Benchmark for ThAsSe (P4/nmm)

Lattice constant c: calculated: GGA-PBEsol 8.443 Å | experiment: 8.578 Å (295 K, X-ray diffraction)
Band gap: calculated: GGA-PBEsol 0.00 eV; r2SCAN+rVV10 0.00 eV; HSE 0.00 eV; r²SCAN 0.00 eV | experiment: 0 eV (metallic, no gap)
Debye temperature: calculated: r²SCAN 257 K | experiment: 254 K (calorimetric, relaxation calorimetry)
Lattice constant a: calculated: GGA-PBEsol 4.076 Å | experiment: 4.084 Å (295 K, X-ray diffraction)